Simulation summary

Q: What does DFT (r2SCAN) give for NaCrHfTe4 [Cm, #8] (ferromagnetic)?
A: The largest atomic spin magnetic moment is 3.294 μ_B.

Task: estimate the CAM-B3LYP result for MgMn2Cl6 [C2/m, #12] (remark: not the ground state).
Answer: largest atomic spin magnetic moment 4.562 μ_B

Task: estimate the rVV10 result for FeOCl [P2/c] (on the lattice of FeOBr).
Answer: largest atomic spin magnetic moment 3.502 μ_B

Task: estimate the hybrid DFT (HSE06) result for Ni2SiO4 [Fd-3m] (-1% uniaxial strain along [111]).
Answer: largest atomic spin magnetic moment 1.713 μ_B, E(ε) − E(0) 0.868 meV/atom and uniaxial normal stress (compression negative) -2.819 GPa
In the lab, Ni2SiO4 (Pnma) shows an ordered moment of 2.08 μB (for Ni, the larger of two sites' moments, at 2 K, by neutron diffraction, on a powder).

Q: What does mTASK give for Cs2LiCrH6 [P-3m1, #164]?
A: The largest atomic spin magnetic moment is 3.296 μ_B.

Task: estimate the HSE06+D3(BJ) result for Ca2CrO3Cl [P4/nmm, #129].
Answer: largest atomic spin magnetic moment 2.495 μ_B

Q: What does DFT-PBEsol give for trirutile CoTa2O6?
A: The largest atomic spin magnetic moment is 2.548 μ_B.

Q: What does hybrid DFT (HSE06) give for NpGa3 [Pm-3m, #221]?
A: The largest atomic spin magnetic moment is 3.357 μ_B.
In experiments on it, the ordered moment is 1.5 μB (for Np, Mössbauer spectroscopy).